According to PBE, ScPb2NbO6 [Pmm2] has a calculated smallest direct gap of 2.206 eV. Experimentally, ScPb2NbO6 (alloy, Pm-3m) has a band gap of 3.2 eV (optical absorption edge). At the LDA level, Y2TaAsO8 [Cm] (using the Y2TaPO8 cell parameters) shows a calculated smallest direct gap of 3.192 eV. At the HSE06@PBE level, rock-salt SrO [Fm-3m] (at 6 GPa) shows a calculated smallest direct gap of 5.051 eV. In experiments on SrO (NaCl type, Fm-3m) at ambient pressure, the smallest direct gap is 5.79 eV (single crystal, 2 K, direct gap at X point). At the PBE level, TiSn3S7Te [R3m] (biaxial ε∥ = -1.5%, (0001) plane) (remark: doubtful: the gap is so narrow that the bands may be crossed or inverted) shows a calculated smallest direct gap of 0.297 eV. According to rev-vdW-DF2, ordered Sn0.5Ge0.5O [Cm] has a calculated smallest direct gap of 2.122 eV. At the PBE0@PBE level, CsPbFBr2 [P4/mmm] (-1.5% [110] uniaxial strain) shows a calculated smallest direct gap of 2.962 eV. According to PBEsol, Sr2SnPbO6 [I4/m] (remark: doubtful) has a calculated smallest direct gap of 0.945 eV. According to GW (G₀W₀@PBE), ordered AlP0.75As0.25 [Cm] (biaxial ε∥ = +3.6%, (001) plane) has a calculated smallest direct gap of 2.127 eV. According to PBE, GeSi2O6 [C222] (+1% uniaxial strain along [100]) has a calculated smallest direct gap of 4.838 eV. At the PBE level, LiCoF4 [P21/c] (-2% [010] uniaxial strain) shows a calculated smallest direct gap of 0.390 eV. According to PBE, Zn3S2Se [C222] (+2.4% uniaxial strain along [010]) has a calculated smallest direct gap of 0.939 eV. According to HSE06@PBE, LaY2LuO6 [Pm] (+6.75% [001]/[010] shear strain) has a calculated smallest direct gap of 5.915 eV. According to PBE, ordered Hf0.75Zr0.25O2 [I-42m] has a calculated smallest direct gap of 4.586 eV. At the LDA level, Al2B2N3P [Pmm2] shows a calculated smallest direct gap of 1.063 eV. According to PW91, Pb2ZnS3 [P3m1] has a calculated smallest direct gap of 1.590 eV. According to HSE06, ordered Zr0.5Ti0.5O2 [I-4m2] (biaxial ε∥ = -1.6%, (001) plane) has a calculated smallest direct gap of 4.035 eV. In the lab, unstrained Zr0.5Ti0.5O2 (alloy, Pbcn) shows a band gap of 3.65 eV (diffuse reflectance at room temperature).